{"formula": "orthorhombic CTe2", "sg": "Pbcn", "case": "+1.6% biaxial strain parallel to (001), zero out-of-plane strain", "xc": "HSE06+D3", "remark": "doubtful", "electron effective mass [m_e]": 0.79}
{"formula": "triclinic AlSbSSe3", "sg": "P1", "xc": "PBEsol", "electron effective mass [m_e]": 0.49}
{"formula": "orthorhombic C2H6Te2", "sg": "P212121", "xc": "HSE06+D3(BJ)", "electron effective mass [m_e]": 1.00}
{"formula": "orthorhombic Sr2CaSe3", "sg": "Cmcm", "xc": "PBEsol", "remark": "doubtful", "electron effective mass [m_e]": 0.50}
{"formula": "Mo4Te7Se", "sg": "Cm", "case": "-1.2% biaxial strain in the (100) plane", "xc": "rev-vdW-DF2", "remark": "doubtful", "electron effective mass [m_e]": 0.48}
{"formula": "MoSe2", "sg": "P-6m2", "observed": "MoSe2 (1H monolayer, P63/mmc): electron mass = 0.8 m_e (monolayer, temperature dependence of Shubnikov-de Haas oscillation amplitude)", "xc": "rev-vdW-DF2", "electron effective mass [m_e]": 0.66}
{"formula": "Sr3HfTiMnO9", "sg": "P3m1", "xc": "mBJ", "remark": "doubtful", "electron effective mass [m_e]": 1.07}
{"formula": "triclinic tetrathiafulvalene (C6H4S4)", "xc": "PBEsol+D3", "electron effective mass [m_e]": 5.57}
{"formula": "CaPdO3", "sg": "P63mc", "xc": "HSE06", "remark": "doubtful", "electron effective mass [m_e]": 2.89}
{"formula": "orthorhombic Sc3InGaN5", "sg": "Imm2", "case": "under biaxial strain of -4.5% in the (001) plane", "xc": "r²SCAN", "electron effective mass [m_e]": 0.34}
{"formula": "Cu2CaSiTe4", "sg": "I-42m", "xc": "PBEsol", "electron effective mass [m_e]": 0.52}
{"formula": "Ca2AuO2Cl", "sg": "R-3m", "case": "+1% biaxial strain in the (0001) plane", "xc": "PBEsol", "electron effective mass [m_e]": 0.55}
{"formula": "tetragonal In4AlP5", "sg": "I-4m2", "xc": "HLE16", "electron effective mass [m_e]": 0.13}
{"formula": "Mg4ZnSSe4", "sg": "P1", "case": "-3% uniaxial strain along [001]", "xc": "PBEsol", "electron effective mass [m_e]": 0.18}
{"formula": "monoclinic C6H6INO", "sg": "P21", "case": "at p = 0.5 GPa", "xc": "r²SCAN+D3(BJ)", "remark": "doubtful", "electron effective mass [m_e]": 4.47}
{"formula": "monoclinic C10H2I2O2S2", "sg": "P21/c", "xc": "rVV10", "electron effective mass [m_e]": 2.42}
{"formula": "triclinic NaAgI6", "sg": "P-1", "case": "under biaxial strain of -0.75% in the (001) plane", "xc": "HSE06", "electron effective mass [m_e]": 1.07}
{"formula": "monoclinic Ca6As3P", "sg": "Cm", "case": "constrained to the Sr6As3P lattice", "xc": "LDA", "electron effective mass [m_e]": 0.15}
{"formula": "Sr3Ge2O7", "sg": "I4/mmm", "case": "-1.5% uniaxial strain along [110]", "xc": "PBEsol", "electron effective mass [m_e]": 0.35}
{"formula": "alpha-SnS", "case": "+1.6% biaxial strain parallel to (001), zero out-of-plane strain", "observed": "unstrained SnS (Pnma): electron mass = 0.45 m_e (density-of-states, approximate)", "xc": "LAK", "electron effective mass [m_e]": 0.31}
{"formula": "cubic F", "sg": "I-43m", "xc": "r²SCAN+D3(BJ)", "electron effective mass [m_e]": 1.77}
{"formula": "monoclinic Sr2ZnO2I2", "sg": "C2/m", "xc": "r²SCAN-L", "electron effective mass [m_e]": 0.37}
{"formula": "epsilon-In2S3", "case": "under uniaxial strain of -0.75% in the [0001] direction", "xc": "GLLB-SC", "electron effective mass [m_e]": 0.11}
{"formula": "tetragonal KRb3Li4Te4", "sg": "I4mm", "case": "under biaxial strain of -0.5% in the (001) plane", "xc": "GLLB-SC", "electron effective mass [m_e]": 0.29}
{"formula": "monoclinic AgGaSe2O8", "sg": "C2/m", "case": "under uniaxial strain of +1.2% in the [001] direction", "xc": "LDA", "electron effective mass [m_e]": 0.40}
{"formula": "rhombohedral Rb2KCu3Bi2", "sg": "R-3m", "xc": "LDA", "electron effective mass [m_e]": 0.20}
{"formula": "triclinic C9H8ClNO3", "sg": "P-1", "xc": "TASK", "remark": "doubtful", "electron effective mass [m_e]": 6.72}
{"formula": "monoclinic C6F4I2", "sg": "P21/c", "xc": "r²SCAN+D3(BJ)", "electron effective mass [m_e]": 0.78}
{"formula": "tetragonal KAg2PO4", "sg": "I-42m", "xc": "r²SCAN", "electron effective mass [m_e]": 0.42}
{"formula": "monoclinic Ge2TeS3", "sg": "C2", "case": "under uniaxial strain of -0.5% in the [010] direction", "xc": "PBEsol", "electron effective mass [m_e]": 0.52}
{"formula": "rhombohedral Al7P2As3Sb2", "sg": "R3m", "xc": "MS0", "electron effective mass [m_e]": 0.34}
{"formula": "C30H36Br2N2O4", "sg": "P-1", "xc": "r²SCAN+D3(BJ)", "remark": "doubtful", "electron effective mass [m_e]": 5.44}